First-principles data

When BeMg2S2Se (P3m1) is calculated with r2SCAN meta-GGA, the a is 3.869 Å and the unit-cell parameter c is 9.675 Å.
When Bi substituting for Y (site 1 of 2) in LaY2AlO6 (R3) (1 in 6) is calculated with r2SCAN meta-GGA, the a is 5.675 Å, the unit-cell parameter c is 14.67 Å, the average bond length at the dopant site (6 nearest neighbors) is 2.371 Å and the ΔV/V (per-atom volumes) is 0.691 %.
We ran DFT (PBE) on titania (TiO2) (Pnma, No. 62) and found that its a is 5.979 Å, its unit cell dimension b is 3.772 Å and its unit-cell parameter c is 9.049 Å.
When substitutional Se on the N site (site 2 of 4) in GeN4Si2 (Cc, No. 9) (sublattice concentration 1/16) is calculated with DFT (PBE), the a is 6.660 Å, the unit cell dimension b is 9.590 Å, the unit-cell parameter c is 5.883 Å, the average bond length at the dopant site (3 nearest neighbors) is 2.293 Å and the ΔV/V (per-atom volumes) is 6.784 %.
When RhRu3 (Cmcm, No. 63) is calculated with DFT (PBE), the a is 5.442 Å, the unit cell dimension b is 9.439 Å, the unit-cell parameter c is 4.302 Å, the mass density is 12.21 g/cc, the average nearest-neighbor distance ⟨d_NN⟩ is 2.661 Å and the minimum interatomic distance is 2.656 Å.
We ran rev-vdW-DF2 on Cl2NiO2Sn (Pmm2, No. 25) and found that its a is 3.387 Å, its unit cell dimension b is 4.021 Å, its unit-cell parameter c is 7.597 Å, its mass density is 4.499 g/cc, its average nearest-neighbor distance ⟨d_NN⟩ is 2.185 Å and its average interlayer distance d is 7.597 Å.
When substitutional Ge on the Ga site in BiGaPt6 (P4/mmm, No. 123) (sublattice concentration 1/4) is calculated with DFT (PBE), the a is 4.085 Å, the unit-cell parameter c is 8.055 Å, the average bond length at the dopant site (12 nearest neighbors) is 2.803 Å and the ΔV/V (per-atom volumes) is 0.681 %.
When substitutional Pd on the Ni site in B2FeNi (Amm2, No. 38) (sublattice concentration 1/6) is calculated with DFT (PBEsol), the a is 3.008 Å, the unit cell dimension b is 2.892 Å, the unit-cell parameter c is 7.331 Å, the average bond length at the dopant site (7 nearest neighbors) is 2.205 Å and the ΔV/V (per-atom volumes) is 2.738 %.
When substitutional O on the N site in CN2Ti3 (P-3m1, No. 164) (sublattice concentration 1/8) is calculated with DFT (PBE), the a is 3.031 Å, the unit-cell parameter c is 7.410 Å, the average bond length at the dopant site (6 nearest neighbors) is 2.212 Å and the ΔV/V (per-atom volumes) is 0.372 %.
We ran DFT (PBEsol) on substitutional S on the N site (next to 3 Al and 3 Nb) in AlN3Nb2 (C2/m, No. 12) (sublattice concentration 1/18) and found that its a is 10.47 Å, its unit cell dimension b is 2.963 Å, its unit-cell parameter c is 8.690 Å, its average bond length at the dopant site (6 nearest neighbors) is 2.347 Å and its ΔV/V (per-atom volumes) is 3.306 %.
When zinc-blende Si0.5Ge0.5 is calculated with DFT (PBE), the a is 5.597 Å.
As measured, ThSiO4 (I41/amd) has a = 7.143, c = 6.327 Å (thorite (zircon type), 298 K, X-ray diffraction) and a density of 6.63 g/cm³ (α, zircon type (thorite), grown from tungstate melt). When ThSiO4 (I41/amd) is calculated with r2SCAN meta-GGA, the a is 7.151 Å, the unit-cell parameter c is 6.328 Å, the mass density is 6.653 g/cc, the average nearest-neighbor distance ⟨d_NN⟩ is 1.760 Å and the mean interatomic distance between thorium and its 8 nearest neighbouring atoms is 2.421 Å.
When Al3As2Sb (P3m1, No. 156) is calculated with DFT (PBEsol), the a is 4.126 Å and the unit-cell parameter c is 10.13 Å.
We ran DFT (PBE) on substitutional vanadium on the Ti site in CHfNTi (P4/mmm, No. 123) (sublattice concentration 1/8) and found that its a is 3.128 Å, its unit-cell parameter c is 4.498 Å, its average bond length at the dopant site (6 nearest neighbors) is 2.221 Å and its ΔV/V (per-atom volumes) is -0.525 %.
We ran PBE+D3(BJ) on substitutional Ag on the Cu site in copper dialuminide (CuAl2) (I4/mmm, No. 139) (sublattice concentration 1/9) and found that its a is 2.753 Å, its unit-cell parameter c is 11.30 Å, its average bond length at the dopant site (12 nearest neighbors) is 2.713 Å and its ΔV/V (per-atom volumes) is 1.821 %.
When substitutional Te on the Se site (site 1 of 3) in ordered CdS0.5Se0.5 (P3m1, No. 156) (sublattice concentration 1/9) is calculated with r2SCAN meta-GGA, the a is 4.264 Å, the unit-cell parameter c is 20.92 Å, the average bond length at the dopant site (4 nearest neighbors) is 2.782 Å and the ΔV/V (per-atom volumes) is 1.168 %.
We ran DFT (PBEsol) on Bi substituting for Te (site 1 of 2) in TeSe (C2) (8.33% Bi) and found that its a is 13.14 Å, its unit cell dimension b is 4.153 Å, its unit-cell parameter c is 7.332 Å, its average bond length at the dopant site (2 nearest neighbors) is 2.809 Å and its ΔV/V (per-atom volumes) is 0.035 %.
As measured, NiZr (Cmcm) has a = 3.262, b = 9.972, c = 4.103 Å (orthorhombic Cmcm, 300 K, powder XRD, on the paper's own axes). We ran DFT (PBE) on B33 NiZr and found that its a is 3.298 Å, its unit cell dimension b is 10.00 Å, its unit-cell parameter c is 4.075 Å, its mass density is 7.411 g/cc, its average nearest-neighbor distance ⟨d_NN⟩ is 2.655 Å and its minimum interatomic distance is 2.629 Å.
When BaSnO3 (Pm-3m) is measured, a = 4.117 Å (cubic) and the density is 7.24 g/cm³. When cubic barium tin oxide is calculated with DFT-LDA, the a is 4.080 Å, the mass density is 7.434 g/cc, the average nearest-neighbor distance ⟨d_NN⟩ is 2.209 Å and the mean interatomic distance between tin and its 6 nearest neighbouring atoms is 2.040 Å.
When F substituting for O (site 3 of 3) in Mg3ZnO4 (P4/mmm) (under +1.6% of biaxial strain in the (001) plane, 1 in 16) is calculated with DFT (PBE), the a is 4.341 Å, the unit-cell parameter c is 4.304 Å, the average bond length at the dopant site (6 nearest neighbors) is 2.264 Å and the ΔV/V (per-atom volumes) is 1.873 %.
When W substituting for In in rock-salt InN (Fm-3m) (1 in 16) is calculated with DFT (PBEsol), the a is 4.660 Å, the average bond length at the dopant site (6 nearest neighbors) is 2.130 Å and the ΔV/V (per-atom volumes) is 1.294 %.
When CuBiOTe (P4/nmm) is measured, a = 4.039, c = 9.527 Å (293 K, neutron powder diffraction). When CuBiOTe (P4/nmm) is calculated with DFT (PBE), the a is 4.061 Å, the unit-cell parameter c is 9.733 Å, the mass density is 8.611 g/cc, the average nearest-neighbor distance ⟨d_NN⟩ is 2.522 Å and the minimum interatomic distance is 2.374 Å.
We ran PBE+D3(BJ) on substitutional P on the Se site (site 4 of 6) in NbSe3TeW (Pm, No. 6) (with 16.7% phosphorus) and found that its a is 5.875 Å, its unit cell dimension b is 3.350 Å, its unit-cell parameter c is 13.00 Å, its average bond length at the dopant site (3 nearest neighbors) is 2.446 Å and its ΔV/V (per-atom volumes) is -1.322 %.
As measured, SbI3 (R-3) has a = 7.48 Å (BiI3 type) and a density of 4.917 g/cm³ (hexagonal, 290 K). We ran r2SCAN+D3(BJ) on rhombohedral antimony triiodide (R-3, No. 148) and found that its a is 7.446 Å, its unit-cell parameter c is 20.81 Å, its mass density is 5.011 g/cc, its average nearest-neighbor distance ⟨d_NN⟩ is 3.001 Å and its average interlayer distance d is 6.937 Å.